We ran GGA-PBEsol on Sc3BSn (Pm-3m) (uniaxially strained by -2% along [111]) and found that its cell length a is 4.583 angstrom, its crystallographic density Dx is 4.562 g/cm³, its average nearest-neighbor distance is 2.476 angstrom, its smallest first-neighbour distance of boron is 2.292 angstrom, its longest B bond length in the first coordination shell is 2.292 angstrom and its strain averaged over the two transverse directions is 0.444 %. When unstrained Sc3BSn (Pm-3m) is measured, a = 4.571 Å (diffraction).

When MgZnCl4 (C2/m) ((100) biaxial strain, ε = +0.8%) is calculated with PBE+D3(BJ), the cell length a is 11.86 angstrom, the length of lattice vector b is 3.618 angstrom, the lattice parameter c is 6.260 angstrom, the crystallographic density Dx is 2.907 g/cm³, the average nearest-neighbor distance is 2.487 angstrom and the smallest first-neighbour distance of chlorine is 2.483 angstrom.

When Ge2Al2Te5 (P-3m1) is calculated with rVV10, the cell length a is 4.162 angstrom, the lattice parameter c is 17.00 angstrom, the crystallographic density Dx is 5.450 g/cm³ and the average nearest-neighbor distance is 2.899 angstrom.

When Ti3Mo3Al2C4 (P-3m1) (at 12 GPa) is calculated with r²SCAN, the cell length a is 3.008 angstrom, the lattice parameter c is 18.16 angstrom, the crystallographic density Dx is 6.225 g/cm³, the average nearest-neighbor distance is 2.191 angstrom, the smallest first-neighbour distance of aluminum is 2.740 angstrom and the longest Al bond length in the first coordination shell is 3.008 angstrom.